At the r²SCAN level, NiAs-type PdTe (+1.12% shear deformation between [0001] and [1-100]) shows a calculated band gap of 0.00 eV. Measurements on unstrained PdTe (P63/mmc) find a band gap of 0 eV (a metal, no gap).